Ag2Bi2ZrO4Se2 (I4/mmm, no. 139), -0.75% biaxial strain in the (001) plane by HSE => calculated energy band gap 1.41 eV
CaAuGa (Pnma, no. 62) by GGA-PBEsol => V/N 20.7 Å^3/atom; vs experimental value: volume = 21.31 Å³/atom (diffraction)
FeGaSn (Pmmm, no. 47) by MACE-MPA-0 (machine-learned potential) (remark: not the ground state) => compression modulus 78 GPa
MnFe4Co2Pt (I4/mmm) by HSE => average DOS within approximately ±0.2 eV of the Fermi level 0.325 states/eV per atom, spin polarisation in the vicinity of the Fermi level -24.40 %, largest atomic spin magnetic moment 3.501 μ_B
LaBi (P4/mmm, no. 123), at 6 GPa by r²SCAN => calculated energy band gap 0.00 eV; vs experimental value: LaBi (NaCl type, Fm-3m) at ambient pressure: band gap = 0 eV (a metal, no gap)
LiZrCoSi (F-43m), on the lattice of LiZrIrSi by HSEsol => net spin moment 0.00 Bohr magnetons per atom
Hf3TiS8, sheet by HISS => calculated energy band gap 2.01 eV
C12H10N2Te2 (P1, no. 1), at 3 GPa by HSE06+D3(BJ) => calculated energy band gap 2.20 eV
PbCdTe2 (P3m1, no. 156) by r²SCAN => ΔE_f -0.40 eV per atom
Fe4Pd4Ni (I4/mmm, no. 139) by GGA-PBEsol => V/N 12.9 Å^3/atom
P2TeO8 (C2/m, no. 12) by HSE06+D3 => V/N 15.1 Å^3/atom
Ca3MgTe4O16 (C2) by r²SCAN => ΔE_f -1.93 eV per atom
In5BP4Sb2 (Pm, no. 6) by r²SCAN => V/N 25.7 Å^3/atom
CaB2GeO6 (R-3, no. 148) by MACE-MPA-0 (machine-learned potential) => compression modulus 124 GPa
NaMoIn2F6 (P4/mmm, no. 123), P4/mmm order with 33% unlike pairs by r²SCAN => V/N 15.7 Å^3/atom
Ba2ZrPdO6 (Fm-3m, no. 225) by CAM-B3LYP => calculated direct band gap 5.967 eV
C5H5Cl3Zr (P21/m, no. 11), at 1.5 GPa by LDA => calculated direct band gap 3.348 eV
MnBO3 (R-3c, no. 167) by r²SCAN => net spin moment 0.80 Bohr magnetons per atom
InMnRh2 (P4/mmm, no. 123) by GGA-PBEsol => orbital magnetic moment of the most magnetic element 0.026 μ_B
CdGa2S2Se2 (P1) by GW (G₀W₀@r2SCAN) => calculated direct band gap 3.052 eV
Al3GaP4S12Se4 (P1, no. 1), -1% biaxial strain in the (001) plane by GGA-PBEsol => V/N 22.6 Å^3/atom
C12H8AgN5O3 (C2, no. 5), at 1.5 GPa by rVV10 => V/N 10.0 Å^3/atom; vs experimental value: C12H8AgN5O3 (C2) at ambient pressure: volume = 11.46 Å³/atom (293 K, diffraction)
NiWAs2 (P63/mmc, no. 194), on the lattice of NiWP2 by PET-OMat-S (machine-learned potential) => G_VRH 100.0 GPa, Young's modulus (Voigt–Reuss–Hill average) 269.7 GPa, C11 376.9 GPa, C12 235.2 GPa, C13 262.7 GPa, C33 403.1 GPa
TiVPtS6 (Cm, no. 8), -3% biaxial strain in the (010) plane by r2SCAN+D3(BJ) => largest atomic spin magnetic moment 1.175 μ_B, E(ε) − E(0) 12.20 meV atom⁻¹, average in-plane stress (tensile positive) -3.593 GPa